Calculated properties

Formula	Symmetry	Case	Method	Remark	Result	observed
TlCu2Br3	Cmcm, orthorhombic	on the lattice of CsCu2Br3	GGA-PBE	-	hole eff. mass (directional harmonic avg.) 2.496 m₀	-
InSe	-	atomically thin sheet, -1.2% uniaxial strain in its plane, at right angles to a shortest lattice vector	GGA-PBEsol	-	average electron effective mass 0.17 m₀	-
CuPt-ordered InGaAs2	-	-1% biaxial strain in the (0001) plane	GGA-PBE	-	a-axis lattice constant 4.181 angstrom; cell length c 20.84 angstrom; crystallographic density Dx 5.278 g/cm3; average nearest-neighbor distance ⟨dNN⟩ 2.530 angstrom; shortest In–neighbor distance in the first coordination shell 2.614 angstrom; largest In–ligand distance in the first coordination shell 2.674 angstrom	-
CsTlPb2F6	R3	+0.5% biaxial strain in the (0001) plane	GGA-PBE	-	(0001) out-of-plane strain -0.702 %	-
ScTl2GaSe4	P2/m, monoclinic	-	GGA-PBEsol	-	enthalpy of formation -0.80 eV/atom	-
Ca2ZrTiO6	P4mm, tetragonal	-	HSE	-	theoretical direct band gap 4.192 eV	-
Mn3SnAs	R-3m, rhombohedral	-	MACE-MPA-0 (machine-learned potential)	not the ground state; doubtful: it relaxed to a cell whose proportions differ from the given one's by over 8%	average volume per atom 19.2 Å^3/atom	-
Rb3Bi	Fm-3m, cubic	at 2 GPa	GGA-PBE	-	average volume per atom 41.2 Å^3/atom	-
InSi2VO8	I-4m2, tetragonal	-	GGA-PBEsol	-	enthalpy of formation -2.25 eV/atom	-
GaAlS3	Cm, monoclinic	-	GGA-PBEsol	doubtful	hole eff. mass (directional harmonic avg.) 0.878 m₀	-
Nb3VSe6	P6_322, hexagonal	+1.5% uniaxial strain along [1-100]	GGA-PBEsol	-	avg. transverse strain εT -0.351 %	-
In3PAs2	P3m1, trigonal	-	PBE0	-	theoretical band-gap energy 1.05 eV	In3PAs2 (alloy, F-43m): band gap = 0.7 eV (0 K, transmission edge and photoluminescence)
LiInS2	P3m1	-	GGA-PBEsol	-	enthalpy of formation -0.86 eV/atom	-
GeSe	F-43m	-	SCAN	doubtful: it includes the strain energy of another functional's geometry	E − E(Pnma) 284.9 meV atom⁻¹	-
Sn4SSeTe2	P2/m, monoclinic	-3% biaxial strain in the (001) plane	GGA-PBE	-	largest Sn–ligand distance in the first coordination shell 3.171 angstrom; (001) out-of-plane strain 3.247 %	-
InAlSb2	Cm, monoclinic	-1% uniaxial strain along [001]	GGA-PBEsol	-	a-axis lattice constant 16.68 angstrom; unit-cell edge length b 4.483 angstrom; cell length c 10.56 angstrom; crystallographic density Dx 5.047 g/cm3; average nearest-neighbor distance ⟨dNN⟩ 2.702 angstrom; shortest Sb–neighbor distance in the first coordination shell 2.646 angstrom	-
Al2PAs	R3m, rhombohedral	-2.4% biaxial strain in the (0001) plane	GGA-PBE	-	a-axis lattice constant 3.876 angstrom; cell length c 19.71 angstrom; crystallographic density Dx 3.106 g/cm3; average nearest-neighbor distance ⟨dNN⟩ 2.388 angstrom; shortest As–neighbor distance in the first coordination shell 2.419 angstrom; largest As–ligand distance in the first coordination shell 2.471 angstrom	-
B1 SrTe	-	-2.4% uniaxial strain along [001]	LDA	-	theoretical direct band gap 2.099 eV	unstrained SrTe (Fm-3m): smallest direct gap = 3.6 eV (optical spectroscopy)
ZrAu2	I4/mmm	-	GGA-PBEsol	-	D(E) averaged from about 0.2 eV below to about 0.2 eV above EF 0.540 states/eV per atom; ⟨vF⟩ 2.483 10⁵ m/s	-
TiAl	P4/nmm	-	RPBE	-	theoretical band-gap energy 0.00 eV	TiAl (P4/mmm): band gap = 0 eV (metallic, no gap)
CuZn2GaS4	I-42m	+1% uniaxial strain along [001]	PET-MAD-S 1.6+D3(BJ) (machine-learned potential)	-	energy difference ΔE with respect to the unstrained lattice 0.327 meV atom⁻¹; σ (uniaxial, tension positive) 0.553 GPa	-
ZrGe2SiO8	C2, monoclinic	+3% biaxial strain in the (001) plane, other dimensions held	GGA-PBEsol	-	energy difference ΔE with respect to the unstrained lattice 1.126 meV atom⁻¹; mean in-plane stress (negative in compression) 0.675 GPa	-
Si4CGe3	Amm2	+3% uniaxial strain along [100]	GGA-PBE	-	D(E) averaged from about 0.2 eV below to about 0.2 eV above EF 0.129 states/eV per atom	-
HfPtS2Se2	Pm, monoclinic	-	PBE+D3(BJ)	-	average volume per atom 20.9 Å^3/atom	-